A 2D form of Sn3PbS2Se2 was studied in DFT-HSE06, where its theoretical minimum direct band gap equals 1.742 eV. Au2GeO2 (C2/c) was studied in DFT-PBE, where its formation enthalpy equals -0.37 eV per atom. Li2P3 (#12) (4.5 GPa) was studied in PBE+D3(BJ), where its unit-cell parameter a equals 5.679 Å, its b equals 14.89 Å, its lattice parameter c equals 4.233 Å, its crystallographic density D_x equals 2.161 g/cm3, its mean nearest-neighbour (NN) spacing equals 2.214 Å and its smallest first-neighbour distance of lithium equals 2.257 Å. Within PET-OMat-S (machine-learned potential), PbSiGe2 (P-4m2) is found to have a volume per atom of 27.1 A^3/atom. Si2P2O (#36) was studied in DFT-PBE, where its transverse sound velocity v_t of the polycrystalline aggregate equals 3.946 km s⁻¹ and its Debye characteristic temperature from elastic data equals 483.2 K. Within DFT-PBE, BiIn3O6 (#146) is found to have a unit-cell parameter a of 5.715 Å, a lattice parameter c of 14.99 Å, a crystallographic density D_x of 7.631 g/cm3, a mean nearest-neighbour (NN) spacing of 2.187 Å, a smallest first-neighbour distance of bismuth of 2.335 Å and a distance from Bi to its farthest first-shell neighbor of 2.459 Å. In experiments on AlAs (F-43m), the band gap is 2.16 eV. wurtzite aluminium arsenide was studied in PBE0@PBE, where its theoretical band gap E_g equals 3.05 eV. Within HSE06@PBE, hafnium germanate (#65) (-1% equibiaxial strain in (001)) is found to have a theoretical band gap E_g of 3.60 eV. MnMoP2 (P-3m1) was studied in PET-OMat-S (machine-learned potential), where its formation enthalpy equals -0.56 eV per atom. Sc2GeHfO7 (#8) (+1% equibiaxial strain in (001)) was studied in DFT-r2SCAN, where its volume per atom equals 13.7 A^3/atom. vanadium(IV) carbide (#194) (starting prototype: NiAs) was studied in GFN1-xTB (tight binding), where its total energy with respect to the NaCl-type structure equals 139.3 meV per atom. Mo3CrN4 (#12) (+1.5% [0001] uniaxial strain, lateral dimensions fixed) was studied in DFT-HSE06, where its magnetic moment equals 0.00 μB per atom. Within rev-vdW-DF2, Sn4SSe3 (#6) (uniaxially strained by +2% along [001]) (remark: doubtful) is found to have a hole effective mass (harmonic mean over directions) of 0.360 m0. Within DFT-PBEsol, a sheet of NiSb2Te4 (+2% biaxial strain in its plane) is found to have a work function Φ of 4.40 eV. Hf2Si2SeS (#99) (uniaxially strained by +1.5% along [001]) was studied in SCAN, where its lowest zone-center optical phonon frequency (negative if imaginary) equals 92.40 1/cm. Within DFT-PBEsol, Mo2TiN3 (P-3m1) (at 1.5 GPa) is found to have a unit-cell parameter a of 2.951 Å, a lattice parameter c of 7.643 Å, a crystallographic density D_x of 8.117 g/cm3, a mean nearest-neighbour (NN) spacing of 2.107 Å and a mean Ti-site bond distance (CN = 6) of 2.068 Å. Cu2CdSiO4 (#164) was studied in rVV10 (remark: doubtful: it includes the strain energy of another functional's geometry), where its formation enthalpy equals -0.96 eV per atom. Within PBE+D3(BJ), InB2As3 (#187) (2 GPa) is found to have a dilatation ΔV/V of -3.856 %. In experiments on unstrained Mg2Sn (Fm-3m), the bulk modulus is 41.3 GPa (single crystal, from measured single-crystal elastic constants). Within MACE-MPA-0 (machine-learned potential), cubic dimagnesium stannide (lattice parameters set to Mg2Pb values) is found to have a B_0 of 31 GPa. Within MACE-MPA-0 (machine-learned potential), SnSi5 (#44) (0.5 GPa) is found to have a volume per atom of 22.6 A^3/atom. Within DFT-PBEsol, PtIrCu2 (R3m) is found to have a volume per atom of 13.1 A^3/atom. A 2D form of InGaSSe (both in-plane lattice constants changed by +1%) was studied in DFT (LDA) (remark: doubtful), where its E_vac − E_VBM equals 6.14 eV. Experiment gives WSe2 (P63/mmc) a band gap of 1.2 eV (n-type). Within GFN1-xTB (tight binding), 2H-tungsten(IV) selenide (uniaxially strained by +1.6% along [1-100]) is found to have a theoretical band gap E_g of 1.35 eV. GeSi3O8 (#143) (-1.5% equibiaxial strain in (0001)) was studied in DFT-r2SCAN, where its unit-cell parameter a equals 4.989 Å, its lattice parameter c equals 8.758 Å, its crystallographic density D_x equals 2.505 g/cm3, its mean nearest-neighbour (NN) spacing equals 1.618 Å, its smallest first-neighbour distance of oxygen equals 1.602 Å and its distance from O to its farthest first-shell neighbor equals 1.732 Å.